ZnCdSiO4 in Pmc21, No. 26, at 4 GPa by HSE06@PBE → calculated bandgap energy 3.2 eV
Nb3TaC2N2 in C2/m, No. 12 by AM05 → calculated bandgap energy 0.0 eV
YNbO4 in P21 by GW (G₀W₀@PBE) → calculated bandgap energy 4.0 eV [lab value: YNbO4 (C2/c): band gap = 4.4 eV (transmittance)]
GaScYN3 in P3m1, No. 156, on the lattice of YScInN3 by GW (G₀W₀@LDA) → calculated bandgap energy 1.9 eV